orthorhombic MnNa2F4 in Pbam, #55 | r²SCAN+U | formation energy: -2.97 eV per atom
monoclinic Pu3AcTl2O12 in C2/m, #12 | r²SCAN+U | formation energy: -2.44 eV per atom
monoclinic C4H4ClNOS in P2_1/c, #14 | r²SCAN+rVV10 | volume: 12.2 Å³ per atom; vs observed: volume 12.77 Å³/atom (173 K, diffraction)
rhombohedral Al2Pd3Mg2 in R-3m, #166 | r2SCAN | quadrupole coupling size (Al): 10.6 MHz | highest NQR line (Al): 3.17 MHz